First-principles data

* TmS (space group Fm-3m): r2SCAN (remark: 4f levels left out) calculated electronic band gap 0.00 eV
* Zn2Si7P2S (space group P-4m2, No. 115): HSE06 calculated electronic band gap 0.82 eV
* Fr2CsH3 (space group P-3m1, No. 164): HSE06 calculated electronic band gap 2.94 eV
* rock-salt SnTe (space group Fm-3m): HSE06 calculated electronic band gap 0.17 eV; vs experiment: band gap 0.18 eV (rock salt)
* Ag2CdSnTe4 (space group I-42m, No. 121): HSE06+D3 calculated electronic band gap 0.70 eV
* Li2BeF4 (space group Cmcm): HSE06 calculated electronic band gap 10.56 eV
* maricite-type AgMgVO4: HSE06 calculated electronic band gap 3.89 eV
* LiMoO2 (space group P-1): HSE06 calculated electronic band gap 1.67 eV
* InGaTe5 (space group I-4): HSE06 calculated electronic band gap 1.67 eV
* YPd3B (space group Pm-3m): r2SCAN calculated electronic band gap 0.00 eV
* NaPbMgInSe4 (space group Imma, No. 74): HSE06 calculated electronic band gap 0.26 eV
* Li3TaTe4 (space group I-42m, No. 121): HSE06 calculated electronic band gap 2.21 eV
* ThBiSb (space group I4/mmm, No. 139): r²SCAN+rVV10 calculated electronic band gap 0.00 eV
* vanadium antimonate (VSbO4) (space group I41md, No. 109): r²SCANh calculated electronic band gap 1.45 eV
* AuZn2 (space group Pnma, No. 62): r2SCAN calculated electronic band gap 0.00 eV
* CsLaTe2 (space group R-3m): HSE06 calculated electronic band gap 2.21 eV
* PdTi3O7 (space group P21/m, No. 11): HSE06 calculated electronic band gap 3.27 eV
* Mg2HgZnSe4 (space group I-42m, No. 121): r²SCAN+rVV10 calculated electronic band gap 1.62 eV
* Sr3PbTe4 (space group Pm-3m, No. 221): HSE06 calculated electronic band gap 1.83 eV
* Ca4Pb3Ti3Ta5O24F3 (space group P1, No. 1): r2SCAN calculated electronic band gap 2.76 eV
* calcium gallate (CaGa2O4) (space group Pna21, No. 33): HSE06 calculated electronic band gap 4.84 eV
* HgTi2O5 (space group P-1, No. 2): r²SCANh calculated electronic band gap 4.40 eV
* Ga3OCl4 (space group P-1): HSE06 calculated electronic band gap 4.51 eV
* La3BiO2Se (space group R3m, No. 160): r²SCAN+rVV10 calculated electronic band gap 0.21 eV